DFT results

Sr<sub>2</sub>PdAg(010) surface (P2<sub>1</sub>/m), film 4.6 angstroms in thickness
functional: DFT-HSE06
remark: doubtful: it includes the strain energy of another functional's geometry
E<sub>surf</sub>: 0.58 J/m^2

AgAuS<sub>2</sub> (P-1), zinc dopant on a silver site, sublattice concentration 1/9
functional: DFT-r2SCAN
substitution energy E<sub>sub</sub>: -0.51 eV

FeCo<sub>4</sub>(110) surface (I4/m), film 4.4 angstroms in thickness
functional: DFT-r2SCAN
net spin moment: 2.12 μ_B/atom

Zn2ZrGe2 (Cmcm)
functional: DFT-PBEsol
K<sub>0</sub>: 112 GPa

chalcopyrite CdSiAs<sub>2</sub>
functional: DFT-r2SCAN
theoretical largest energy gap near the Fermi level: 1.090 eV
theoretical HOMO-LUMO gap: 1.090 eV
observed: band gap 1.52 eV

BiSb3Se4Te2, Br substituting for Te (next to 1 Bi and 5 Sb) in a sheet, 1 in 4
functional: DFT-HSE06
theoretical largest energy gap near the Fermi level: 0.803 eV
theoretical HOMO-LUMO gap: 0.000 eV

Al<sub>4</sub>HfZr<sub>2</sub>C<sub>6</sub>(0001) surface (R-3m), film 16.3 angstroms in thickness
functional: DFT-HSE06
work function: 4.56 eV

Fe<sub>8</sub>Co<sub>4</sub>SiGe<sub>3</sub> (P-43m)
functional: PBEsol+DMFT
largest persistent d-electron local moment in the paramagnet: 2.489 μ_B
maximum equal-time d-shell moment: 2.703 μ_B

TiFeNiAl (F-43m), neutral Ni vacancy, 32-atom cell
functional: MS-PBEl
average DOS within approximately ±0.4 eV of the Fermi level: 0.439 states/eV per atom
spin polarisation of the electronic states near the Fermi level: 42.74 %
net spin magnetic moment per cell: 4.003 μ_B

Ta<sub>5</sub>W<sub>4</sub>Pt(110) surface (P4/mmm), film 4.6 angstroms in thickness
functional: SG4
average DOS within approximately ±0.2 eV of the Fermi level: 1.126 states/eV per atom

MgZr12Al3 (P4/mmm)
functional: vdW-DF2
average DOS within approximately ±0.4 eV of the Fermi level: 0.937 states/eV per atom

Ti<sub>2</sub>AgAl<sub>3</sub>(11-20) surface (P3m1), film 5.8 angstroms in thickness
functional: EAM (force field)
E<sub>surf</sub>: 1.20 J/m^2

Fe<sub>3</sub>PtNi<sub>2</sub>(110) surface (P4/mmm), film 7.3 angstroms in thickness
functional: DFT (LDA)
net spin moment: 1.70 μ_B/atom

YBiCl<sub>6</sub> (C2), sulfur dopant on a chlorine site (site 2 of 3), sublattice concentration 1/24
functional: DFT-r2SCAN
net spin magnetic moment per cell: 1 μ_B
max. atomic spin moment m<sub>s</sub>: 0.751 μ_B

ZrTeSe<sub>4</sub> (C2/m), ultrathin sheet, 1-layer-thick film
functional: TM
conduction band minimum below the vacuum level: 4.61 eV

WRh<sub>2</sub>(010) surface (Pnma), film 6.5 angstroms in thickness
functional: WC
average DOS within approximately ±0.2 eV of the Fermi level: 1.050 states/eV per atom

ZrPd<sub>2</sub>Sb (P6<sub>3</sub>/mmc), germanium dopant on an antimony site, sublattice concentration 1/8
functional: vdW-DF3-opt2
substitution energy E<sub>sub</sub>: -0.07 eV

BaSnO<sub>3</sub> (C2/c)
functional: DFT-PBEsol
average volume per atom: 16.6 Å³ per atom
observed: BaSnO3 (Pm-3m): volume 13.87 Å³/atom (diffraction)

WMoVSe6 (Cm), sheet, 2 layers
functional: HSE06+D3(BJ)
remark: doubtful
ionization energy: 5.63 eV

BaRuV2O8 (P-3m1, trigonal)
functional: DFT-r2SCAN
a-axis lattice constant: 5.509 Å
lattice parameter c: 7.144 Å

ilmenite-type ZnTiO3 (R-3), Mg substituting for Ti, 1 in 8
functional: WC
remark: doubtful: it includes the strain energy of another functional's geometry
substitution energy E<sub>sub</sub>: 6.29 eV

ScAlN<sub>2</sub>(11-20) surface (P3m1), film 8.3 angstroms in thickness
functional: optB88-vdW
conduction band minimum below the vacuum level: 2.04 eV

NbPd<sub>9</sub>Al<sub>2</sub> (P4/mmm), neutral missing palladium atom (site 2 of 4), 48-atom supercell, referenced to the pure elements
functional: DFT-r2SCAN
formation energy E<sub>f</sub>: 1.63 eV

TaB2 (P-3m1), Zn substituting for Ta, 1 in 18
functional: MS0
average DOS within approximately ±0.4 eV of the Fermi level: 0.299 states/eV per atom

Sc<sub>3</sub>Rh<sub>2</sub>PdGa<sub>3</sub>(10-10) surface (P-62m), film 6.2 angstroms in thickness
functional: DFT-HSE06
remark: doubtful
average DOS within approximately ±0.2 eV of the Fermi level: 0.501 states/eV per atom

RuRhCoAl(11-20) surface (P3m1), film 4.1 angstroms in thickness
functional: DFT-HSE06
average DOS within approximately ±0.2 eV of the Fermi level: 0.273 states/eV per atom
spin polarisation of the electronic states near the Fermi level: 45.25 %
max. atomic spin moment m<sub>s</sub>: 2.329 μ_B

Al(10-11) surface (R-3m), film 12.2 angstroms in thickness
functional: vdW-DF-cx
work function: 3.88 eV
observed: Al (fcc, Fm-3m): work function 4.08 eV

Cu<sub>2</sub>SiS<sub>3</sub> (Cm), selenium dopant on a sulfur site (next to 3 Cu and 1 Si), sublattice concentration 1/18
functional: GW (G0W0@r2SCAN)
theoretical largest energy gap near the Fermi level: 1.847 eV
theoretical HOMO-LUMO gap: 1.847 eV
observed: undoped Cu2SiS3 (phase not stated): band gap 2.56 eV

Ba<sub>2</sub>AgO<sub>3</sub> (Immm)
functional: DFT-r2SCAN
a-axis lattice constant: 3.749 Å
b: 4.306 Å
lattice parameter c: 13.52 Å

La<sub>8</sub>Al<sub>2</sub>Ge(001) surface (C2/m), film 20.1 angstroms in thickness
functional: DFT-HSE06
work function: 2.70 eV

NiCu<sub>7</sub> (P2/m), neutral missing nickel atom, Ni-rich environment, 32 atoms per supercell
functional: DFT-r2SCAN
formation energy E<sub>f</sub>: 1.27 eV

SrInAlTe<sub>4</sub>(100) surface (P4/nbm), film 12.4 angstroms in thickness
functional: TM
theoretical electronic band gap: 1.40 eV